compound, space group, case, method, result, experiment
ZrCu2Ga, Fm-3m, uniaxial [111] strain of -1.5%, r²SCAN, lattice parameter a 6.168 Å; calculated density 8.153 g/cm³; mean nearest-neighbour distance 2.624 Å; minimum first-shell coordination distance d_min of Zr 2.660 Å; longest Zr bond length in the first coordination shell 2.675 Å; average transverse strain 0.460 %, -
B4AlSb3As2, Imm2, uniaxial [001] strain of +1.5%, r²SCAN, lattice parameter a 3.656 Å; lattice parameter b 18.91 Å; unit-cell parameter c 5.279 Å; calculated density 5.329 g/cm³; mean nearest-neighbour distance 2.209 Å; minimum first-shell coordination distance d_min of As 2.100 Å, -
chalcopyrite CuGaSe2, -, -, HSE, lattice parameter a 5.650 Å; unit-cell parameter c 11.11 Å; calculated density 5.455 g/cm³; mean nearest-neighbour distance 2.431 Å; minimum first-shell coordination distance d_min of Ga 2.429 Å; longest Ga bond length in the first coordination shell 2.429 Å, "a = 5.618 Å, density = 5.56 g/cm³ (chalcopyrite)"
YCo2GeAs, Fmm2, -, r²SCAN, lattice parameter a 5.673 Å; lattice parameter b 5.682 Å; unit-cell parameter c 9.745 Å; calculated density 7.492 g/cm³; mean nearest-neighbour distance 2.471 Å; mean bond length at the Ge site for 5-fold coordination 2.368 Å, -
B4PAsSb2, Pmm2, under 3 GPa, r²SCAN, lattice parameter a 3.474 Å; lattice parameter b 3.477 Å; unit-cell parameter c 9.894 Å; calculated density 5.455 g/cm³; mean nearest-neighbour distance 2.108 Å; minimum first-shell coordination distance d_min of P 2.029 Å, -
CsIrTe2, R-3m, uniaxial [0001] strain of +2.25%, r²SCAN, lattice parameter a 4.143 Å; unit-cell parameter c 25.38 Å; calculated density 7.661 g/cm³; mean nearest-neighbour distance 2.984 Å; minimum first-shell coordination distance d_min of Ir 2.712 Å; longest Ir bond length in the first coordination shell 2.712 Å, -
ZrCoZn, Cmcm, -, r²SCAN, lattice parameter a 4.001 Å; lattice parameter b 8.941 Å; unit-cell parameter c 5.085 Å; calculated density 7.869 g/cm³; mean nearest-neighbour distance 2.569 Å, -
ordered MgSiP0.5Sb0.5As, C2, -1.5% (001) biaxial strain, r²SCAN, lattice parameter a 12.01 Å; lattice parameter b 5.886 Å; unit-cell parameter c 6.073 Å; calculated density 3.556 g/cm³; mean nearest-neighbour distance 2.381 Å; minimum first-shell coordination distance d_min of P 2.249 Å, -
YCuZn, C2/m, -, r²SCAN, lattice parameter a 9.705 Å; lattice parameter b 4.350 Å; unit-cell parameter c 6.938 Å; calculated density 6.503 g/cm³; mean nearest-neighbour distance 2.632 Å; conventional unit cell angle β 130.6 °, -
ScZrRu2, Fm-3m, -, GGA-PBEsol, lattice parameter a 6.394 Å; calculated density 8.597 g/cm³; mean nearest-neighbour distance 2.769 Å, -
ordered In0.4Ga0.2Al0.4N, R3m, uniaxial [1-100] strain of +1%, r²SCAN, lattice parameter a 3.297 Å; unit-cell parameter c 40.63 Å; calculated density 5.551 g/cm³; mean nearest-neighbour distance 1.949 Å; minimum first-shell coordination distance d_min of Ga 1.951 Å; longest Ga bond length in the first coordination shell 2.004 Å, -
Cu2HgTiS4, I-42m, -, HSE, lattice parameter a 5.525 Å; unit-cell parameter c 10.74 Å; calculated density 5.104 g/cm³; mean nearest-neighbour distance 2.327 Å, -
KAg2SbSe4, I-42m, -, r²SCAN, lattice parameter a 7.162 Å; unit-cell parameter c 9.015 Å; calculated density 4.974 g/cm³; mean nearest-neighbour distance 2.657 Å; minimum first-shell coordination distance d_min of K 3.336 Å; longest K bond length in the first coordination shell 3.336 Å, -
ordered SrMgSi0.5Ge0.5, P4mm, uniaxial [110] strain of -2.25%, r²SCAN, lattice parameter a 4.497 Å; unit-cell parameter c 7.616 Å; calculated density 3.500 g/cm³; mean nearest-neighbour distance 2.954 Å; minimum first-shell coordination distance d_min of Sr 3.274 Å; longest Sr bond length in the first coordination shell 3.440 Å, -
AlGeO3, P-31m, -, r²SCAN, lattice parameter a 4.823 Å; unit-cell parameter c 5.787 Å; calculated density 4.205 g/cm³; mean nearest-neighbour distance 1.808 Å; minimum first-shell coordination distance d_min of Ge 1.787 Å; longest Ge bond length in the first coordination shell 1.787 Å, -
LiCu3TiTe4, P-43m, +1.5% (111) biaxial strain, r²SCAN, lattice parameter a 6.120 Å; calculated density 5.479 g/cm³; mean nearest-neighbour distance 2.618 Å; minimum first-shell coordination distance d_min of Cu 2.621 Å; longest Cu bond length in the first coordination shell 2.648 Å; perpendicular strain ε⊥ along the (111) normal -1.391 %, "unstrained LiCu3TiTe4 (P-43m): a = 5.983 Å (single crystal, 293 K, single-crystal X-ray diffraction)"
Mg3Te2S, Cc, under 0.5 GPa, r²SCAN, lattice parameter a 7.547 Å; lattice parameter b 13.11 Å; unit-cell parameter c 7.513 Å; calculated density 3.407 g/cm³; mean nearest-neighbour distance 2.568 Å; minimum first-shell coordination distance d_min of Te 2.767 Å, -
Hf3Si2, P4/mbm, -3% (110) biaxial strain, r²SCAN, lattice parameter a 6.972 Å; unit-cell parameter c 3.551 Å; calculated density 11.40 g/cm³; mean nearest-neighbour distance 2.587 Å; minimum first-shell coordination distance d_min of Hf 2.638 Å; longest Hf bond length in the first coordination shell 2.804 Å, "unstrained Hf3Si2 (U3Si2 type, P4/mbm): a = 7 Å, density = 10.92 g/cm³"
Sr2CaRuO6, I4/m, -, r²SCAN, lattice parameter a 5.679 Å; unit-cell parameter c 8.399 Å; calculated density 5.056 g/cm³; mean nearest-neighbour distance 2.079 Å, -
TiSiC2, R3m, -, r²SCAN, lattice parameter a 3.184 Å; unit-cell parameter c 31.97 Å; calculated density 3.550 g/cm³; mean nearest-neighbour distance 1.936 Å; minimum first-shell coordination distance d_min of Si 1.883 Å; longest Si bond length in the first coordination shell 1.936 Å, -
ZrScSb, P4/nmm, -, r²SCAN, lattice parameter a 4.104 Å; unit-cell parameter c 7.990 Å; calculated density 6.365 g/cm³; mean nearest-neighbour distance 2.934 Å; mean bond length at the Sc site for 5-fold coordination 2.916 Å; mean bond length at the Zr site for 5-fold coordination 2.986 Å, -
ilmenite-type ZnTiO3, R-3, uniaxial [0001] strain of +0.75%, r²SCAN, lattice parameter a 5.063 Å; unit-cell parameter c 13.98 Å; calculated density 5.177 g/cm³; mean nearest-neighbour distance 1.901 Å; minimum first-shell coordination distance d_min of Ti 1.870 Å; longest Ti bond length in the first coordination shell 2.090 Å, "unstrained ZnTiO3 (R-3): density = 5.16 g/cm³; unstrained ZnTiO3 (ecandrewsite (ilmenite type), R-3): a = 5.077, c = 13.92 Å (powder)"
ordered NbAs0.125P0.875, Cmm2, -, r²SCAN, lattice parameter a 6.702 Å; lattice parameter b 6.723 Å; unit-cell parameter c 11.48 Å; calculated density 6.646 g/cm³; mean nearest-neighbour distance 2.543 Å; minimum first-shell coordination distance d_min of P 2.536 Å, -
3R-TaSe2, -, -, r2SCAN+D3(BJ), lattice parameter a 3.447 Å; unit-cell parameter c 19.30 Å; calculated density 8.499 g/cm³; mean nearest-neighbour distance 2.591 Å; mean bond length at the Ta site for 6-fold coordination 2.592 Å, "a = 3.437 Å (3R), density = 8.6 g/cm³ (3R)"